PbMn2F6 (P-31m), NM calculation by DFT (PBEsol) -> volume 13.3 Å³/atom
C6H2B2Cl2O4 (P-1), pressurized to 4 GPa by DFT (LDA) -> volume 10.1 Å³/atom [experimental value: C6H2B2Cl2O4 (P-1) at ambient pressure: volume 13.04 Å³/atom (100 K, diffraction)]
CsPdO6Br (P312), +0.75% biaxial strain in the (11-20) plane by vdW-DF-cx -> volume 16.5 Å³/atom
MgTi2TaO6 (R3), +1.6% (0001) biaxial strain by DFT (PBEsol) -> volume 10.7 Å³/atom
Li3SO4F (P-43m) by DFT (PBEsol) -> volume 10.1 Å³/atom
Sr3Ca3HfO8 (C2/m) by hybrid DFT (HSE06) -> volume 16.0 Å³/atom
RhAg3Cu4 (I4/mmm) by DFT (PBEsol) -> volume 13.6 Å³/atom
Pb3CdS4 (P4/mmm) by MS-B86bl -> volume 25.6 Å³/atom